DFT results

When Suzuki-type Li6MgCl8 (Fm-3m) is calculated with WC, the calculated direct band gap is 6.053 eV.
We ran DFT-HSE06 on In5P3Sb2 (I-4m2) and found that its calculated direct band gap is 0.545 eV.
When CdBe4Se5 (I-4m2) is calculated with DFT-HSE06, the calculated direct band gap is 3.248 eV.
When ordered Hf0.5Zr0.5S2 (P-3m1) (-2.4% axial strain along [1-100] at fixed cross-section) is calculated with HSE06@PBE, the calculated direct band gap is 2.522 eV.
We ran PBE0 on wurtzite Si0.5Ge0.5 and found that its calculated direct band gap is 1.839 eV.
When a sheet of Pb2SSe (+0.5% biaxial strain in its plane) is calculated with DFT (LDA), the calculated direct band gap is 1.247 eV.
We ran PBE+D3(BJ) on Janus SnSSe (P3m1) (-0.5% biaxial strain in the (0001) plane) and found that its calculated direct band gap is 1.339 eV.
We ran PBE0 on GaAlN2 (P3m1) (+3% uniaxial strain along [0001], other dimensions held) and found that its calculated direct band gap is 4.562 eV.
When a free-standing 2D crystal of Zr3Cl4F2 (uniaxial strain of +1.5% in the sheet plane, transverse to the shortest primitive vector, no Poisson relaxation) is calculated with DFT-PBEsol, the calculated direct band gap is 1.219 eV.
When a free-standing 2D crystal of ordered Sn0.5Ge0.5Se is calculated with LAK (remark: doubtful: the k-points may have missed a band edge, or a crossing of bands), the calculated direct band gap is 1.575 eV.
When KClF4 (I4/mcm) (with the lattice vectors of KBrF4) is calculated with HSE06@PBE, the calculated direct band gap is 5.493 eV.
We ran PBEsol+D3(BJ) on H4MgZnO4 (C2/m) (+1.5% uniaxial strain along [010], other dimensions held) and found that its calculated direct band gap is 3.201 eV.
When BaSrTi2O6 (alloy, Pm-3m) is measured, the smallest direct gap is 3.96 eV (film, optical transmittance). We ran TASK on BaSrTi2O6 (P4/mmm) and found that its calculated direct band gap is 2.796 eV.
When ZrSnSi2O8 (Immm) (biaxially strained by -1.5% in the (001) plane) is calculated with HSE06@PBE, the calculated direct band gap is 4.694 eV.
We ran DFT-r2SCAN on KScTi2O6 (I-42m) and found that its calculated direct band gap is 2.417 eV.
When K2NaAlF6 (Fm-3m) (biaxially strained by +2% in the (111) plane) is calculated with WC, the calculated direct band gap is 6.936 eV.
We ran DFT-HSE06 on AgCuCl2 (P3m1) (biaxially strained by +2.4% in the (0001) plane) and found that its calculated direct band gap is 2.094 eV.
We ran HSE06@PBE on Pb2ZnI6 (P3m1) and found that its calculated direct band gap is 2.464 eV.
We ran DFT-r2SCAN on Ge2ZrTiO8 (P-42m) (with the lattice vectors of Hf2ZrTiO8) and found that its calculated direct band gap is 0.387 eV.
We ran DFT-PBEsol on Ba3PbTi2O9 (P4mm) (P = 15 GPa) and found that its calculated direct band gap is 1.580 eV.
We ran RPBE+D3+SOC on a sheet of GaSe (on the lattice of GaS) and found that its calculated direct band gap is 2.752 eV.
Measurements on WMoS2Se2 (alloy, P63/mmc) find an optical gap of 1.74 eV (nanostructure, UV-Vis absorbance). We ran GFN1-xTB (tight binding) on WMoS2Se2 (P-6m2) (-0.5% strain applied along the [1-100] axis) (remark: doubtful: it relaxed to a cell whose proportions differ from the given one's by over 8%) and found that its calculated direct band gap is 0.540 eV.
When Al3P2As (P3m1) (-2.4% biaxial strain in the (0001) plane, other dimensions held) is calculated with DFT-PBEsol, the calculated direct band gap is 2.271 eV.
We ran DFT-HSE06 on HfSSe (P3m1) (+0.5% biaxial strain in the (0001) plane) and found that its calculated direct band gap is 2.407 eV.
When a sheet of W3S4Se2 is calculated with HSE06@PBE, the calculated direct band gap is 2.290 eV.
We ran HSE03 on Au5HCl4 (I4/mmm) (on the lattice of Au5HBr4) and found that its calculated direct band gap is 1.043 eV.
When CuGa5S8 (P-42m) is calculated with DFT-r2SCAN, the calculated direct band gap is 1.486 eV.
In experiments on SrTiO3 (cubic perovskite) at ambient pressure, the smallest direct gap is 3.75 eV (298 K, Gamma-Gamma). We ran GW (G0W0@PBE) on SrTiO3 (Amm2) (P = 4.5 GPa) and found that its calculated direct band gap is 3.730 eV.
As measured, MgTe (P63mc) has a band gap of 3.49 eV (β, wurtzite, direct). We ran r²SCAN0 on wurtzite MgTe and found that its calculated direct band gap is 4.370 eV.
When Mg3Zn3SSe5 (Cm) (ε_biax = +2.25% in the (001) plane, all other strains zero) is calculated with rSCAN, the calculated direct band gap is 2.021 eV.
When Ge4SSe2Te (Pm) (+2% uniaxial strain along [100]) is calculated with GW (G0W0@PBE), the calculated direct band gap is 1.078 eV.
We ran PBE0 on ordered MgTe0.5S0.5 (P-4m2) and found that its calculated direct band gap is 3.232 eV.